First-principles data

crystal & symmetry & system & method & remark & result & measured \\
\hline
VTe2 & R3m & - & DFT-HSE06 & - & magnetization M 0.33 Bohr magnetons per atom & - \\
As1 Ir1 S1 & P2$_1$3, #198 & keeping the IrSbS lattice & DFT-r2SCAN & - & ⟨d$_{NN}$⟩ 2.442 Å; average distance from the As site to its 4 nearest neighbors 2.496 Å & - \\
C1 Si1 Y3 & Pm$\bar{3}$m, #221 & - & DFT-PBEsol & - & incompressibility 92 GPa & - \\
ordered Mo$_3$Ge$_{0.5}$Si$_{0.5}$ & Pm$\bar{3}$, #200 & - & DFT-HSE06 & - & calculated energy band gap 0.00 eV & - \\
Al1 Ga1 Sc1 & P4/nmm, #129 & - & DFT-r2SCAN & - & bulk resistivity at room temperature 24.1 μΩ-cm & - \\
C1 Ga1 V2 & P6$_3$/mmc, #194 & - & optB88-vdW & - & average volume per atom 12.0 Å³/atom & - \\
L21 ZrPd$_2$Al & - & under biaxial strain of +1% in the (001) plane & DFT-HSE06 & doubtful: the k-mesh, or the interpolation on it, may be too coarse & N(E) within ~0.2 eV of E$_F$ 0.527 states/eV per atom & - \\
Hf$_2$AlC MAX phase & - & - & DFT-PBEsol & - & incompressibility 144 GPa & - \\
Ga2 Ge3 La4 Si3 & C2, #5 & - & r2SCAN+SOC & - & N(E) within ~0.4 eV of E$_F$ 0.389 states/eV per atom; energy relative to the composition-weighted average of La$_2$GaSi$_3$ and La$_2$GaGe$_3$ in their Imm2 forms 1.399 meV atom⁻¹ & - \\
Ag3 P1 Y1 & P4mm, #99 & - & PET-OMat-S (machine-learned potential) & - & Hill shear modulus 36.70 GPa; Hill-averaged Young's modulus 94.71 GPa; C11 135.0 GPa; C12 81.50 GPa; C13 37.79 GPa; C33 109.7 GPa & - \\
Ge2 Pt2 Rh1 & P$\bar{3}$m1, #164 & - & DFT-r2SCAN & without LO-TO splitting & maximum zone-center phonon frequency (no LO-TO splitting) 232 cm⁻¹ & - \\
Sc2Rh4Cu2B & I4/mmm & - & DFT-PBEsol & - & average volume per atom 13.4 Å³/atom & - \\
ordered MoSe$_{1.5}$Te$_{0.5}$ & P$\bar{6}$m2, #187 & - & SCAN+rVV10 & - & average volume per atom 21.7 Å³/atom & - \\
Mg2 Si1 & Fm$\bar{3}$m, #225 & - & PET-OMAD-S (machine-learned potential) & without LO-TO splitting & maximum zone-center phonon frequency (no LO-TO splitting) 279 cm⁻¹ & highest zone-centre phonon = 267 cm⁻¹ (at 300 K) \\
As2 Cd3 P1 Rb1 Zn1 & Pmm2, #25 & - & LAK & - & average volume per atom 26.7 Å³/atom & - \\
Fe2 V1 & Immm, #71 & - & DFT-PBEsol & doubtful; without LO-TO splitting & maximum zone-center phonon frequency (no LO-TO splitting) 292 cm⁻¹ & - \\